Task: estimate the rev-vdW-DF2 result for orthorhombic germanium monoselenide (remark: doubtful).
Answer: b lattice parameter 3.898 Å and lattice parameter c 4.372 Å
Experiment gives GeSe (Pnma) a = 10.818, b = 3.833, c = 4.388 Å (powder XRD, on the paper's own axes).

Task: estimate the PBE result for CSi2O6 (C222) (at 12 GPa) (remark: doubtful).
Answer: b lattice parameter 8.046 Å

Q: What does PBEsol give for a 2D sheet of Ge2SSe (in-plane uniaxial ε = +2%, ⊥ shortest lattice translation) (remark: doubtful)?
A: The b lattice parameter is 4.151 Å.

Task: estimate the r2SCAN result for WMoO6 (P21, no. 4) (under uniaxial strain of +1.5% in the [100] direction) (remark: doubtful: the cells may differ in a second way, such as a distortion that only some of them made, so their differences needn't come from the stated change).
Answer: b lattice parameter 7.552 Å, lattice parameter c 7.337 Å and avg. transverse strain εT -0.537 %

Task: estimate the PBE result for a 2D sheet of Hf2SSe3 (remark: doubtful).
Answer: b lattice parameter 12.95 Å

Q: What does PBEsol give for silicon dioxide (SiO2) (Cc, no. 9) (under uniaxial strain of -4.5% in the [100] direction) (remark: doubtful)?
A: The b lattice parameter is 8.832 Å.
Experimentally, SiO2 (Cc) has a = 18.54, b = 4.99, c = 23.83 Å (X-ray diffraction, on the paper's own axes).

Task: estimate the PBE result for NaLiC2 (Imm2, no. 44).
Answer: b lattice parameter 5.097 Å, lattice parameter c 5.974 Å, theoretical density 1.456 g/cm³ and average nearest-neighbour interatomic distance 1.826 Å

Task: estimate the PBE result for AuCuSn8 (C222, no. 21) (under uniaxial strain of +0.5% in the [010] direction).
Answer: b lattice parameter 11.78 Å